Computed values

orthorhombic MgCl2 (space group Pnnm)
functional: r2SCAN+rVV10
formation energy: -2.21 eV/atom
lab value: MgCl2 (CdCl2 type, R-3m): formation enthalpy = -642 kJ/mol

cubic LaRhSi (space group P2_13)
functional: PBEsol with the coupling to phonons
Sommerfeld coefficient γ: 2.99 mJ/(mol K²)

Rb2TeI2Br4 (space group I4/m)
functional: DFT-HSE06
calculated band gap: 2.22 eV

tetragonal SrAu2Ge2 (space group I4/mmm)
functional: DFT-r2SCAN
width of the hyperbolic range of photon energy: 0.00 eV
chroma C*: 7
lightness L*: 74
redness a*: -2
yellowness b*: -7
least plasma energy over polarisations: 5.17 eV

tetragonal ThPd2 (space group I4/mmm)
functional: DFT-PBE
spin polarisation of the current, negative for the minority spin: 0.0 %

KTlF2 (space group R-3m)
functional: DFT-HSE06
calculated band gap: 4.53 eV

rhombohedral TlBO3 (space group R-3c)
functional: DFT-r2SCAN
electron effective mass: 0.36 m_e

orthorhombic Ti3B4 (space group Immm)
functional: PBEsol, Reuss's bound at 300 K
Reuss bulk modulus at 300 K by PBEsol: 227 GPa

CaCN2 (space group P63/mmc), window: 120 400
functional: DFT-PBEsol
strongest Raman line between 120 and 400 cm⁻¹: 246 cm⁻¹
scattering efficiency of the strongest Raman line between 120 and 400 cm⁻¹: 576.8 10⁻⁹ per cm and steradian
scattering efficiency of all the Raman lines between 120 and 400 cm⁻¹, longitudinal ones aside: 601.0 10⁻⁹ per cm and steradian
share of the strongest Raman line between 120 and 400 cm⁻¹ in the area of all above 50 cm⁻¹, longitudinal ones aside: 74 %
highest vibration at Γ, without the longitudinal shift: 2196 cm⁻¹
lab value: CaCN2 (R-3m): highest zone-centre phonon = 2031 cm⁻¹ (powder, IR absorption)

Ba4Nb2O9 (space group P63/m)
functional: r2SCAN+rVV10
density: 5.57 g/cm³
energy above competing phases: 9 meV/atom
cohesive energy: 6.40 eV/atom

tetragonal Ac2RuZn (space group P4/mmm)
functional: DFT-r2SCAN
formation energy: -0.10 eV/atom

orthorhombic V3Sn (space group Cmcm)
functional: DFT-r2SCAN
volume: 15.5 Å³/atom
lab value: V3Sn (Pm-3n): volume = 15.39 Å³/atom (diffraction)